First-principles data

Compound	Symmetry	System	Theory	Result	experiment
Mo2SSe2Te	P3m1	-	r2SCAN+rVV10	electronic density of states near the Fermi level (within about 0.2 eV) 0.399 states/eV per atom	-
Sc2Co3Ga	R-3m	+1% uniaxial strain along [1-100]	hybrid DFT (HSE06)	electronic density of states near the Fermi level (within about 0.2 eV) 0.450 states/eV per atom; strain energy per atom 0.577 meV per atom; tension-positive uniaxial stress 1.440 GPa	-
Mo2Ru	P4/mmm, No. 123	-	DFT-PBEsol	electronic density of states near the Fermi level (within about 0.2 eV) 1.280 states/eV per atom; direction-averaged Drude plasma frequency 5.576 eV; ħω_p,ab 5.461 eV; Drude plasma energy ħω_p along the c axis 5.800 eV; orientationally averaged ρλ figure of merit 6.693 10⁻¹⁶ Ω m²; in-plane ρ0 × λ (⊥ c) 6.803 10⁻¹⁶ Ω m²	-
Mg2Ni4AsP3	Amm2	+3.6% shear strain between [100] and [001]	DFT (LDA)	electronic density of states near the Fermi level (within about 0.2 eV) 0.417 states/eV per atom; strain energy per atom 1.748 meV per atom; τ_shear 1.117 GPa	-
LaYInZn	F-43m	-	DFT (LDA)	electronic density of states near the Fermi level (within about 0.2 eV) 0.949 states/eV per atom; mean Fermi speed 2.537 10⁵ m/s	-
SrAu4P2	R-3m, No. 166	-	rVV10	electronic density of states near the Fermi level (within about 0.2 eV) 0.192 states/eV per atom	-
Nb2TiCN2	I4/mmm, No. 139	-	LAK	electronic density of states near the Fermi level (within about 0.2 eV) 0.329 states/eV per atom	-
LaYRuPd	F-43m, No. 216	-	vdW-DF-C09	electronic density of states near the Fermi level (within about 0.2 eV) 0.602 states/eV per atom; mean Fermi speed 3.499 10⁵ m/s	-
ScPtPdIn	F-43m	-1.2% biaxial strain in the (111) plane	DFT-PBEsol	electronic density of states near the Fermi level (within about 0.2 eV) 0.468 states/eV per atom; mean Fermi speed 6.642 10⁵ m/s; strain energy per atom 4.258 meV per atom; half-trace of the in-plane stress tensor (compression negative) -3.375 GPa	-
CaCdSi	P4/nmm	-	DFT (LDA)	electronic density of states near the Fermi level (within about 0.2 eV) 0.228 states/eV per atom	-
ZrCuZn2	F-43m, No. 216	-	DFT (LDA)	electronic density of states near the Fermi level (within about 0.2 eV) 0.332 states/eV per atom; mean Fermi speed 6.733 10⁵ m/s	-
HfVS2Te2	P-3m1, No. 164	-	r2SCAN+rVV10	electronic density of states near the Fermi level (within about 0.2 eV) 0.629 states/eV per atom; spin polarization P close to the Fermi level 69.68 %; maximum spin magnetic moment on a single atom 1.595 μ_B	-
MnRu2Sb	Fm-3m	-	DFT (LDA)	electronic density of states near the Fermi level (within about 0.2 eV) 0.655 states/eV per atom; mean Fermi speed 2.716 10⁵ m/s; spin polarization P close to the Fermi level 96.29 %; maximum spin magnetic moment on a single atom 3.289 μ_B	ordered moment = 4.4 μB (for Mn, neutron diffraction)
FePt	P4/mmm, No. 123	at the lattice parameters of TaPt	PBEsol+SOC	electronic density of states near the Fermi level (within about 0.2 eV) 0.811 states/eV per atom; maximum spin magnetic moment on a single atom 3.083 μ_B; largest magnitude of the atomic orbital moment μL 0.086 μ_B	FePt (P4/mmm): ordered moment = 2.8 μB (for Fe, by neutron diffraction, on a bulk sample)
Ru2Si3	P63/mmc	-	AM05	electronic density of states near the Fermi level (within about 0.2 eV) 0.525 states/eV per atom	-
CaCdCu	P4/nmm, No. 129	-	r2SCAN+rVV10	electronic density of states near the Fermi level (within about 0.2 eV) 0.493 states/eV per atom	-
V5Ni	P2/m, No. 10	(001) in-plane biaxial strain of +1.5%	DFT (r2SCAN)	electronic density of states near the Fermi level (within about 0.2 eV) 1.203 states/eV per atom	-
Ag2Au	Immm, No. 71	-	rSCAN	electronic density of states near the Fermi level (within about 0.2 eV) 0.257 states/eV per atom; mean Fermi speed 11.98 10⁵ m/s	-
CaAuSi	P4/nmm	-	vdW-DF-cx	electronic density of states near the Fermi level (within about 0.2 eV) 0.545 states/eV per atom	-
La2O	P4/mmm, No. 123	-	TM	electronic density of states near the Fermi level (within about 0.2 eV) 0.963 states/eV per atom; mean Fermi speed 4.123 10⁵ m/s	-
SrCr2C2	I4/mmm, No. 139	(001) in-plane biaxial strain of -0.5%	DFT-PBEsol	electronic density of states near the Fermi level (within about 0.2 eV) 0.884 states/eV per atom; maximum spin magnetic moment on a single atom 0.001 μ_B; strain energy per atom 0.671 meV per atom; half-trace of the in-plane stress tensor (compression negative) -1.349 GPa	-
C40 VSi2	P6_222, No. 180	uniaxial strain ε = +2.4% along [11-20]	WC	electronic density of states near the Fermi level (within about 0.2 eV) 0.566 states/eV per atom	-
La2Sc3P4As	Imm2, No. 44	ε_biax = +2.4% in the (010) plane, all other strains zero	DFT-PBEsol	electronic density of states near the Fermi level (within about 0.2 eV) 0.131 states/eV per atom; strain energy per atom 16.50 meV per atom; half-trace of the in-plane stress tensor (compression negative) 4.702 GPa	-
Ga4BP4Sb	R3m	at 9 GPa	r2SCAN+SOC	electronic density of states near the Fermi level (within about 0.2 eV) 0.107 states/eV per atom	-